First-principles data

## LaNa$_2$O$_6$I (space group R$\bar{3}$), biaxially strained by +1% in the (11$\bar{2}$0) plane
HSE06 results
theoretical bandgap energy: 4.29 eV

## TiSiO$_4$ (space group F$\bar{4}$3m), biaxially strained by +1.5% in the (001) plane
PBEsol results
theoretical bandgap energy: 3.98 eV

## Fe$_2$BaC$_2$ (space group I4/mmm)
MN12-SX results
theoretical bandgap energy: 0.00 eV

## ordered In$_{0.5}$Al$_{0.5}$Sb$_{0.125}$As$_{0.875}$ (space group R3m)
r²SCAN results
lowest zone-center optical phonon frequency (negative if imaginary): 25.71 cm^-1

## Al$_3$AgAs$_2$Te$_2$ (space group P$\bar{4}$m2), biaxially strained by -1.6% in the (100) plane
PBEsol results
V/N: 25.7 Å³/atom

## Cs2ZnO2 (space group Ibam)
LAK results
theoretical bandgap energy: 2.54 eV

## InRhCuHf (space group F$\bar{4}$3m)
SevenNet-0 (machine-learned potential) results
longitudinal sound velocity v$_l$ (polycrystalline): 3.973 km s⁻¹
shear sound speed (polycrystalline): 1.135 km s⁻¹
Debye characteristic temperature from elastic data: 150.1 K

## ordered Zn$_{0.8}$Cd$_{0.2}$S$_{0.4}$Te$_{0.6}$ (space group Cm)
mBJ results
theoretical bandgap energy: 1.99 eV

## Ga$_2$MnSe$_4$ (space group I$\bar{4}$2m)
PBEsol results
maximum spin magnetic moment on a single atom: 4.119 μB
experimental value: Ga2MnSe4 (I-4): ordered moment 4.8 μB (for Mn, neutron powder diffraction at 4.2 and 3 K)

## FeCo2Mg4 (space group I4/mmm)
PBEsol+SOC results
density of states within about 0.2 eV of the Fermi energy: 1.196 states/eV per atom
maximum spin magnetic moment on a single atom: 2.152 μB
maximum absolute m$_{orb}$ over all atomic sites: 0.108 μB

## K3RbAg2Bi2 (space group Pm)
HSE06 results
crystallographic density D$_x$: 4.615 g/cm³
mean nearest-neighbour distance: 3.244 Å
lattice constant a: 6.794 Å
cell parameter along the b axis: 6.493 Å
cell parameter along the c axis: 7.024 Å
angle β between the conventional lattice vectors a and c: 103.7 °

## In2Ga2PAs3 (space group R3m), +2% biaxial strain in the (10-10) plane
PET-OMAD-S (machine-learned potential) results
lowest zone-center optical phonon frequency (negative if imaginary): 36.61 cm^-1

## ThCs$_2$Br$_5$I (space group I4mm), -1.6% [100] uniaxial strain
r²SCAN results
remark: without LO-TO splitting
highest Γ-point phonon frequency: 190 cm^-1

## Lu$_3$LaS$_8$ (space group P1)
HSE06 results
theoretical bandgap energy: 2.82 eV

## Rh$_3$RuSr$_8$ (space group Pm$\bar{3}$m)
PBEsol results
density of states within about 0.4 eV of the Fermi energy: 0.733 states/eV per atom
shear modulus (VRH average): 13.33 GPa
E$_{Hill}$: 35.51 GPa
C$_{11}$: 82.33 GPa
C$_{12}$: 11.68 GPa
C$_{44}$: 5.97 GPa

## CGeSi$_6$ (space group R3m)
r²SCAN results
density of states within about 0.2 eV of the Fermi energy: 0.044 states/eV per atom